First-principles data

| Compound | Symmetry | System | Method | Remark | Result | measured |
|---|---|---|---|---|---|---|
| orthorhombic SnSeO4 | Pnma, No. 62 | Bi substituting for Sn (Bi_Sn), 1 in 4 | rSCAN | doubtful: it includes the strain energy of another functional's geometry | ΔE_sub 0.8 eV | - |
| scheelite-type YVO4 | - | (001) surface plane, 8.5 Å film | PBE | - | E_vac − E_VBM 7.3 eV | - |
| GaAl4Sb5 | R3m | (11-20) surface, 4.3 Å film | BLYP+D3 | - | theoretical E_g^dir 1.639 eV | Al0.8Ga0.2Sb (alloy, F-43m): band gap = 1.49 eV (300 K, cast ingot, p-type 8.6e17 to 2.8e18 cm-3, optical) |
| W5Mo2 | C2/m | (001) surface, 5.3 Å film | PET-OMat-S (machine-learned potential) | - | surface energy γ 3.2 J m⁻² | - |
| orthorhombic GeSe | - | ultrathin sheet, 3 layers | LDA | - | E_vac − E_VBM 4.8 eV | GeSe (orthorhombic (GeS-type, Pnma)): ionisation energy = 5.47 eV (photoemission) |
| TaSi2 | - | (0001)-oriented film, about 9 Å thick, with Mo for the outermost Ta | PW91 | - | vacuum work function 4.5 eV | - |
| monoclinic ordered Cd0.5Zn0.5Br2 | C2/m, No. 12 | ultrathin sheet, 1 layer | PET-OMAD-S+D3(BJ) (machine-learned potential) | - | E_f -1.0 eV per atom | - |
| monoclinic ordered Hf0.25Zr0.5Ti0.25Si | Pm, No. 6 | Sc substituting for Zr (Sc_Zr) (site 1 of 2), 1 in 8 | r²SCAN | - | density of states N(E) averaged over approximately E_F ± 0.4 eV 0.327 states/eV per atom | - |